According to HSE, InAlPAs (space group R3m) (at 2 GPa) has a computed minimum direct band gap of 2.228 eV.
At the HSE level, rhombohedral Pb2 S2 Se3 Zn3 (space group R3m) (remark: doubtful: it includes the strain energy of another functional's geometry) shows a formation enthalpy of -0.62 eV/atom.
At the GGA-PBEsol level, tetragonal O5 Pr2 S2 Sn2 (space group I4/mmm) shows a formation enthalpy of -2.09 eV/atom.
According to OFR2, cubic Al8 Hg1 Pt3 (space group Pm-3m) has a formation enthalpy of -0.69 eV/atom.
According to HISS, orthorhombic Al3 In1 P4 (space group Pmm2) has a computed bandgap of 2.46 eV.
According to optB88-vdW, orthorhombic O2 S1 (space group Aea2) has an atomic volume of 17.2 Å³ per atom. Measurements on it find a volume of 18.45 Å³/atom (143 K, diffraction).
At the Stillinger-Weber (force field) level, orthorhombic Cd3 Hg1 S3 Se1 (space group Amm2) shows an atomic volume of 25.6 Å³ per atom.
At the HSE level, trigonal Be4 Hg2 S3 Se3 (space group P3m1) shows a computed bandgap of 2.00 eV.
At the LDA level, trigonal Al1 As3 Ga7 N5 (space group P3m1) (-3% biaxial strain parallel to (0001)) shows a density of states N(E) averaged over approximately E_F ± 0.4 eV of 0.115 states/eV per atom.
At the SevenNet-l3i5 (machine-learned potential) level, Si4GeSn3 (space group Cm) shows a θ_D from the mean sound velocity of 275.1 K.
According to rVV10, orthorhombic Br2 H2 Pt1 (space group Cmmm) has a K_0 of 27 GPa.
According to r²SCAN, rhombohedral La2 Mg1 O6 Zr1 (space group R-3) (at the lattice parameters of MgLa2TiO6) has a computed bandgap of 4.92 eV.